First-principles data

PBEsol predicts that hexagonal Co3Si (P63/mmc, No. 194) has a formation energy of -0.30 eV/atom.
r2SCAN-L gives cubic YNiAu4 (F-43m, No. 216) a volume of 19.2 Å³/atom.
EV93 gives trirutile Ta2VO6 (remark: not the ground state) a largest spin moment on one atom of 2.426 μB and a median energy of the optical transitions of 1.498 eV.
r2SCAN predicts that orthorhombic Cu2HgSnS2Te2 (Fmm2, No. 42) has a formation energy of -0.25 eV/atom.
SCAN+rVV10 gives triclinic Cu3P2O8 (P-1, No. 2) (remark: not the ground state; doubtful: it includes the strain energy of another functional's geometry) a formation energy of -1.79 eV/atom. Measurements on it find a formation enthalpy of -2231.4 kJ/mol (298 K).
HSE06 gives orthorhombic CsYHgSe3 (Cmcm, No. 63) a lattice constant a of 4.275 Å, a lattice constant b of 16.27 Å, a lattice constant c of 11.10 Å, a density of 5.673 g/cm³, a mean distance to the nearest neighbour of 2.851 Å and a shortest distance from Cs to its first shell of neighbours of 3.683 Å. As measured, it has a = 4.223, b = 15.839, c = 10.997 Å (153 K, diffraction, on the paper's own axes) and a density of 5.954 g/cm³ (orthorhombic, single crystal, 153 K, calculated from X-ray cell).
r2SCAN gives Zr3PtNiAgAl3 (P-6) a density of states within about 0.4 eV of the Fermi level of 0.541 states/eV per atom.
LDA gives rhombohedral Bi2AsTe (R-3m, No. 166) (remark: doubtful) a density of states within about 0.2 eV of the Fermi level of 0.601 states/eV per atom and a mean Fermi velocity of 9.566 10⁵ m/s.
r2SCAN+rVV10 predicts that hexagonal Mn5Ru (P-62m, No. 189) has a formation energy of 0.41 eV/atom.
PBEsol gives orthorhombic Ag2MgSiS4 (Pmn21, No. 31) a volume of 21.0 Å³/atom.
HSE06 gives monoclinic InAl3BN5 (Cm, No. 8) a volume of 10.2 Å³/atom.
r2SCAN predicts that orthorhombic Zr2Zn3Al3 (Pmmm, No. 47) has a lattice constant a of 4.051 Å, a lattice constant b of 4.077 Å, a lattice constant c of 8.045 Å, a density of 5.744 g/cm³, a mean distance to the nearest neighbour of 2.846 Å and a shortest distance from Zn to its first shell of neighbours of 2.842 Å.
M06-HF predicts that CH4N2O (Pnma) has a computed band gap of 12.45 eV.
rev-vdW-DF2 predicts that rhombohedral MgNSe3 (R-3, No. 148) has a volume of 20.3 Å³/atom.
HSE06 gives trigonal Ba2CoZnO2S2 (P3m1, No. 156) ((0001) biaxial strain, ε∥ = +3.6%, ε⊥ = 0) a largest spin moment on one atom of 2.333 μB.
SevenNet-l3i5 (machine-learned potential) predicts that orthorhombic Cs3KRb2O6 (Imm2, No. 44) has a bulk modulus of 17 GPa.